First-principles data

* forsterite (Mg2O4Si) (Pnma), single point on the r2SCAN geometry: G0W0 from r2SCAN computed direct band gap 8.36 eV; vs experiment: band gap 8.7 eV (forsterite, 300 K, normal-incidence specular reflectance)
* D03-ordered AlFe3: DFT-LDA (remark: in its own antiferromagnetic order) magnetization M 0.00 μ_B/atom; vs experiment: saturation moment per atom 1.3 μB
* NiO (Fm-3m), based on the r²SCAN + U crystal structure: r2SCAN+U with independent particles and r2SCAN+U's gap optical permittivity ε_opt 5.34; vs experiment: electronic permittivity 5.7 (experimental column of Table I)
* MoO5V (P4/n): vdW-DF2 spin moment of vanadium 0.55 μB; vs experiment: ordered moment 0.41 μB (for V, 2 K, neutron powder diffraction)
* Cs2AgSbCl6 double perovskite (Fm-3m): RPBE unit-cell parameter a 11.169 Å; vs experiment: a = 10.713 Å (powder X-ray diffraction)
* skutterudite As3Co: PBE0 unit-cell parameter a 8.166 Å; vs experiment: a = 8.189 Å (skutterudite, X-ray diffraction)
* alpha-SnO (P4/nmm): r2SCAN meta-GGA unit-cell parameter a 3.804 Å, c-axis lattice parameter 4.956 Å; vs experiment: a = 3.804, c = 4.826 Å (tetragonal PbO (B10) type)
* Cu3LiS4Ti (P-43m): PBE+D3 unit-cell parameter a 5.405 Å; vs experiment: a = 5.506 Å (single crystal, 293 K, single-crystal X-ray diffraction)